Computed values

| compound | symmetry | system | method | volume [A^3/atom] | experiment |
|---|---|---|---|---|---|
| lead(II) selenide (PbSe) | No. 63 | - | rev-vdW-DF2 | 29 | PbSe (Fm-3m): volume 28.71 Å³/atom (diffraction) |
| ZB indium(III) phosphide | - | - | RPBE | 27 | volume 25.41 Å³/atom (diffraction) |
| MnSnSe₃ | No. 146 | FM spin arrangement | DFT (PBE) | 25 | - |
| TaIrCo2 | P4/mmm | - | MS2 | 13 | - |
| ScTaFe₃Pt₃ | No. 115 | +2% (001) biaxial strain | PET-OMat-S (machine-learned potential) | 15 | - |
| ordered Hf₀.₅Ti₀.₅W₂ | No. 216 | - | DFT (PBE) | 18 | - |
| GaAlN2 | P3m1 | -1% biaxial strain in the (0001) plane | PET-MAD-S 1.6 (machine-learned potential) | 11 | - |
| Si₄Ge₂CSn | No. 156 | ordered P3m1 structure with 23% unlike-atom pairs | DFT (PBEsol) | 20 | - |
| willemite-II silicon nitride | No. 220 | pressurized to 15 GPa | r2SCAN meta-GGA | 9 | Si3N4 (P63/m) at ambient pressure: volume 10.39 Å³/atom (150 K, diffraction) |
| Heusler MnAu₂Al | - | - | DFT (PBE) | 16 | - |
| rock-salt aluminum antimonide | - | - | TPSS | 23 | AlSb (F-43m): volume 28.86 Å³/atom (diffraction) |
| PdPbBi | No. 107 | +1.5% (001) biaxial strain | optB88-vdW | 27 | - |